Computed values

| formula | space group | case | functional | remark | result | observed |
|---|---|---|---|---|---|---|
| InK$_{2}$Cl$_{5}$ | C2 | - | CAM-B3LYP+SOC | - | θ$_{D}$ from the mean sound velocity 129.6 K | - |
| Hg$_{2}$Zn$_{4}$Se$_{4}$TeS | Cm | - | HSE12 | - | calculated direct band gap 0.990 eV; directionally averaged hole effective mass (harmonic mean) 0.286 m0 | - |
| CrBaF$_{6}$ | R$\bar{3}$m | - | r2SCAN+SOC | - | net spin moment 0.25 μ_B/atom | - |
| VTa3CN3 | P3m1 | - | DFT (PBEsol) | - | D(E) averaged from about 0.2 eV below to about 0.2 eV above E$_{F}$ 0.422 states/eV per atom; Voigt–Reuss–Hill shear modulus 223.6 GPa; E$_{Hill}$ 549.9 GPa; elastic stiffness coefficient c$_{11}$ 620.1 GPa; elastic stiffness coefficient c$_{12}$ 206.5 GPa; elastic stiffness coefficient c$_{13}$ 144.1 GPa | - |
| PbCoIrMn | F$\bar{4}$3m | at 12 GPa | DFT-LDA | - | D(E) averaged from about 0.2 eV below to about 0.2 eV above E$_{F}$ 0.419 states/eV per atom; ⟨v$_{F}$⟩ 4.354 10⁵ m/s; spin polarization around the Fermi energy 20.50 %; largest atomic spin magnetic moment 3.298 μB | - |
| stannite SnHgCu$_{2}$Te$_{4}$ | - | - | HSE06 hybrid DFT | - | calculated band gap 0.37 eV | - |
| Sn$_{2}$CaSb | P4/mmm | under biaxial strain of -1.5% in the (001) plane | r2SCAN+D3(BJ) | doubtful | ⟨v$_{F}$⟩ 7.830 10⁵ m/s; strain energy 3.771 meV atom⁻¹ | - |
| Sn$_{3}$GeSi$_{10}$ | R3m | - | DFT-LDA | doubtful: it includes the strain energy of another functional's geometry | ΔE$_{f}$ 0.11 eV/atom | - |
| ZnSnMg$_{4}$O$_{6}$ | P$\bar{3}$m1 | - | r2SCAN meta-GGA | - | CBM effective mass 0.64 m0 | - |
| NbPt2 | Fd-3m | - | HSE06 hybrid DFT | - | ΔE$_{f}$ -0.35 eV/atom | - |
| indium(III) sulfide | R$\bar{3}$c | strained +3% in shear between [0001] and [1$\bar{1}$00] | GW (G0W0 from LDA) | - | calculated band gap 1.17 eV | unstrained In2S3 (β, I41/amd): band gap 2.0 eV |
| Sn6Si3Ge | R3m | - | PET-OMAD-S (machine-learned potential) | - | softest optical mode frequency at q = 0 (negative if unstable) 25.41 cm-1 | - |
| Ga$_{3}$InNP$_{2}$As | Pmm2 | under biaxial strain of +3% in the (001) plane | r2SCAN meta-GGA | - | cell volume per atom 20.0 A^3/atom | - |
| Ti$_{3}$SSe$_{5}$ | P3m1 | - | rVV10 | without LO-TO splitting | maximum zone-center phonon frequency (no LO-TO splitting) 328 cm-1 | - |
| Nb$_{3}$TiB$_{4}$ | Cm | - | MS-PBEl | - | cell volume per atom 11.2 A^3/atom | - |
| Be2ZnHgS4 | P-42m | -0.5% biaxial strain in the (001) plane | HSE06 hybrid DFT | without LO-TO splitting | maximum zone-center phonon frequency (no LO-TO splitting) 551 cm-1 | - |
| Sr2CaGaN3 | P4/mmm | +1.8% shear strain between [110] and [001] | DFT (PBEsol) | - | strain energy 0.593 meV atom⁻¹; σ$_{shear}$ 0.591 GPa | - |
| TaNbGe3As | Cm | - | r2SCAN meta-GGA | - | density ρ 8.809 g/cm^3; mean NN distance 2.664 Å; cell length a 9.777 Å; b lattice parameter 2.941 Å; length of lattice vector c 8.312 Å; conventional unit cell angle β 116.7 degrees | - |
| caesium oxide | Fm$\bar{3}$m | - | HSE06 hybrid DFT | - | calculated direct band gap 2.955 eV | Cs2O (R-3m): smallest direct gap 2.2 eV (powder, 4.2 K, optical absorption) |
| GaInCu$_{2}$Se$_{4}$ | I$\bar{4}$ | - | PET-OMAD-S (machine-learned potential) | without LO-TO splitting | maximum zone-center phonon frequency (no LO-TO splitting) 226 cm-1 | - |
| ZnCd4Se5 | I-4 | - | HSE06 hybrid DFT | - | softest optical mode frequency at q = 0 (negative if unstable) 52.64 cm-1 | - |
| Mg$_{2}$RuSc$_{2}$ | I4/mmm | - | HSE06 hybrid DFT | - | calculated band gap 0.00 eV | - |
| Cu$_{3}$Ag$_{2}$ | R$\bar{3}$m | - | r2SCAN meta-GGA | - | density ρ 9.048 g/cm^3; mean NN distance 2.526 Å; cell length a 4.856 Å; length of lattice vector c 10.96 Å; Ag-site bond length averaged over the 13 nearest neighbours 2.796 Å | - |
| B$_{7}$N$_{5}$As$_{2}$ | I$\bar{4}$m2 | at the lattice parameters of B$_{7}$N$_{5}$P$_{2}$ | r2SCAN meta-GGA | - | mean NN distance 1.651 Å; As-site bond length averaged over the 4 nearest neighbours 1.914 Å | - |